Compound & Space group & System & Method & Volume [Å³/atom] & observed \\
\hline
In2ScLa5N2 & I4/mmm & - & GGA-PBEsol & 24.5 & - \\
ZrPt8 & I4/mmm & - & r²SCAN & 15.7 & - \\
AlGaB2As2P2 & Pm & - & PET-OMat-S (machine-learned potential) & 17.3 & - \\
PdSe2 & Pbca & - & optB86b-vdW & 20.1 & volume 21.20 Å³/atom (diffraction) \\
Ir4N & Pm-3m & - & GGA-PBEsol & 13.0 & - \\
CuLi3Ni8 & P-3m1 & - & r2SCAN+rVV10 & 10.7 & - \\
PdSe2Br2Cl4 & P-1 & at a pressure of 4 GPa & HSE06+D3 & 23.8 & - \\
MoSeTe & R3m & -3% biaxial strain in the (0001) plane & r2SCAN+rVV10 & 22.1 & - \\